Simulation summary

Ti4CN3 in I4/mmm; r2SCAN meta-GGA; computed energy gap 0.00 eV
KZn3InO5 in P21/m; r2SCAN meta-GGA; formation energy -1.65 eV/atom
LaLu2AcTe6 in Amm2; r2SCAN meta-GGA; total magnetic moment per atom 0.00 μ_B/atom
fluorite-type manganese difluoride; r2SCAN+U; formation energy -2.93 eV/atom; vs expt.: MnF2 (P42/mnm): formation enthalpy -189 kcal/mol, or -2.732 eV/atom (298 K)
BeSiO3 in Aem2; HSE06 hybrid DFT; computed Eg^dir 7.73 eV; density 2.67 g/cm3; formation energy with respect to competing phases 23 meV/atom
Sr3Zr2O5(O2)2 in Cmc21; r2SCAN+rVV10; total magnetic moment per atom 0.00 μ_B/atom
Ti4SiB in P4/nbm; r2SCAN meta-GGA; total magnetic moment per atom 0.00 μ_B/atom
RbCrMo2O8 in P-3; r2SCAN+rVV10 (remark: the magnetic order is undecided); total magnetic moment per atom 0.25 μ_B/atom
CoF3 in C2/c, transition: Néel; r2SCAN+U linear response; mean-field Néel temperature T_N from linear-response theory 478 K; magnon bandwidth from linear-response theory 67 meV; linear-response magnon speed 22.7 km/s
KFeBO4 in C2; r2SCAN+U; formation energy -1.97 eV/atom
Li8PtO6 in R-3; the RPA on the volume (on PBEsol's orbitals); RPA equilibrium volume 8.47 Å3/atom
CsHg2Br5 in I4/mcm; r2SCAN+rVV10; density 5.26 g/cm3; formation energy with respect to competing phases 67 meV/atom; cohesive energy of the solid 2.09 eV/atom
NiP2 (nickel diphosphide) in R-3; r2SCAN meta-GGA; total magnetic moment per atom 0.00 μ_B/atom
TlCdO2F in R-3m; rev-vdW-DF2; computed Eg^dir 0.14 eV
Cs3Cu8Se6 in C2/m; r2SCAN meta-GGA; computed energy gap 0.00 eV
Sb2S3 in Pna21; HSE06 hybrid DFT; computed energy gap 2.01 eV; vs expt.: Sb2S3 (orthorhombic layered stibnite, Pnma): band gap 1.73 eV (single crystal, UV-visible absorption)
KFeAs2 in P21/m; r2SCAN meta-GGA; total magnetic moment per atom 0.00 μ_B/atom
FePO4 (ferric phosphate) in C2/c; r2SCAN+U; density 3.13 g/cm3; formation energy with respect to competing phases -22 meV/atom; vs expt.: FePO4 (phase not stated): density 3.04 g/cm³
Sr2TiSiN4 in I-4; HSE06 hybrid DFT; computed Eg^dir 3.93 eV; density 4.42 g/cm3; formation energy with respect to competing phases 114 meV/atom
Pb2InBr5 in I4/mcm; DFT (PBE); mean atomic volume 33.2 Å3/atom
Y2InAs in Pmmn; r2SCAN meta-GGA; density 5.77 g/cm3; formation energy with respect to competing phases 32 meV/atom; cohesive energy of the solid 4.56 eV/atom; total DOS at the Fermi energy 0.39 per eV per atom
Rb4I3Br in Pm-3m; HSE06 hybrid DFT; computed Eg^dir 5.01 eV
Gd6Tl2BN in Fm-3m; r2SCAN meta-GGA; mean atomic volume 24.9 Å3/atom
CaPdH2 in P4/mmm; r2SCAN meta-GGA; formation energy -0.61 eV/atom
BaVO3 in Pm-3m; r2SCAN meta-GGA; density 6.44 g/cm3; cohesive energy of the solid 6.00 eV/atom; total DOS at the Fermi energy 0.295 per eV per atom
In5S8 in F-43m; r2SCAN meta-GGA; total magnetic moment per atom 0.08 μ_B/atom
LiSr2BrO6 in Fm-3m; r2SCAN meta-GGA; formation energy -1.61 eV/atom
SrLa3Fe4O12 in P21/m; r2SCAN+U; formation energy -2.69 eV/atom
Fe4O3F5 in Cmcm; r2SCAN+U; computed energy gap 1.06 eV
Al3CrO6 in R-3; r2SCAN+U; shear modulus 152 GPa; Young's modulus of elasticity 379 GPa
Zr2OsPtSb2 in I-42d; DFT (PBE); density 10.33 g/cm3; formation energy with respect to competing phases -117 meV/atom; cohesive energy of the solid 6.08 eV/atom
ScSn2NbO6 in Imm2; DFT (PBEsol); mean atomic volume 13.8 Å3/atom